Al4As5Ga (I-4m2) (+1% [110] uniaxial strain) was studied in vdW-DF, where its calculated smallest direct gap equals 1.660 eV. Al3BN2P2 (P3m1) was studied in HSE06, where its calculated band gap equals 0.00 eV. SrAu2GaAl (I-4m2) was studied in PBEsol (remark: without LO-TO splitting), where its highest zone-center phonon frequency equals 248 cm⁻¹. Cd6S2Se3Te (Pm) was studied in LDA (remark: doubtful: it includes the strain energy of another functional's geometry), where its formation energy equals -0.52 eV per atom. BaMgZn2 (R3m) was studied in HSE06, where its volume equals 28.4 Å³ per atom. IrMn7 (Fm-3m) was studied in PBEsol (remark: doubtful), where its density of states within about 0.2 eV of the Fermi level equals 1.398 states/eV per atom, its spin polarisation near the Fermi level equals 5.92 % and its largest spin moment on one atom equals 1.621 μB. Cs2AgPbBr5Cl (I4mm) was studied in LAK, where its density of states within about 0.2 eV of the Fermi level equals 0.145 states/eV per atom. Sc3TiN4 (P2/c) was studied in r2SCAN, where its formation energy equals -2.16 eV per atom. CrTa2Se4 (C2/m) was studied in PET-OMat-S (machine-learned potential), where its bulk modulus equals 69 GPa. Within MVS, C49 zirconium disilicide (+2.25% [100] uniaxial strain) (remark: doubtful: the k-mesh, or the interpolation on it, may be too coarse) is found to have a density of states within about 0.2 eV of the Fermi level of 0.238 states/eV per atom. Within HSE06, BrH3Pb2 (P-3m1) is found to have a density of states within about 0.2 eV of the Fermi level of 0.011 states/eV per atom. Si5Sn (P2/c) was studied in PET-OMat-S (machine-learned potential), where its shear modulus (Hill average) equals 49.12 GPa, its Young's modulus (Hill average) equals 121.0 GPa, its Poisson's ratio (Hill average) equals 0.232, its Vickers hardness (empirical estimate) equals 7.417 GPa, its longitudinal speed of sound in a polycrystal equals 6.654 km/s and its transverse speed of sound in a polycrystal equals 3.930 km/s. Within PET-OMat-S (machine-learned potential), CuAuNiSn2 (P3m1) is found to have a formation energy of -0.15 eV per atom. BiTe4Tl3 (I4/mmm) was studied in r2SCAN (remark: doubtful: the average over energy may be far from the value at the Fermi level itself, and can even change the other way), where its density of states within about 0.2 eV of the Fermi level equals 0.477 states/eV per atom. C4CrSiTi2 (P3m1) was studied in PBEsol, where its net magnetic moment equals 0.24 μB per atom. Fe2MnPdPt2 (P4mm) was studied in LDA (remark: not the ground state; doubtful: it includes the strain energy of another functional's geometry), where its formation energy equals 0.01 eV per atom. MoSi8W3 (Cmmm) ((010)-plane biaxial strain: +2.4%) was studied in PET-MAD-S 1.6 (machine-learned potential), where its energy relative to the unstrained cell equals 20.96 meV/atom and its mean in-plane stress, positive in tension equals 10.04 GPa. GaTi2Zn (P4/mmm) ((001)-plane biaxial strain: +2.4%) was studied in HSE06, where its density of states within about 0.2 eV of the Fermi level equals 0.476 states/eV per atom. Li5PTe (P4/mmm) was studied in HSE06 (remark: doubtful), where its hole mass (harmonic mean over directions) equals 0.501 m_e. Within PBEsol, HgMnNi6 (P4/mmm) is found to have a volume of 11.7 Å³ per atom. Pd4RhSc5 (P4/mmm) was studied in HSE06, where its calculated band gap equals 0.00 eV. Within PBEsol, MgCdMo2O8 (P2) is found to have a volume of 11.7 Å³ per atom. GeNi2Pd2Sn (C2/m) was studied in HSE06, where its formation energy equals -0.48 eV per atom. Within PET-MAD-S 1.6 (machine-learned potential), Ga2La (P6/mmm) ((11-20)-plane biaxial strain: -3.6%) is found to have a volume of 22.4 Å³ per atom. Measurements on unstrained Ga2La (P6/mmm) find a volume of 23.72 Å³/atom (293 K, diffraction).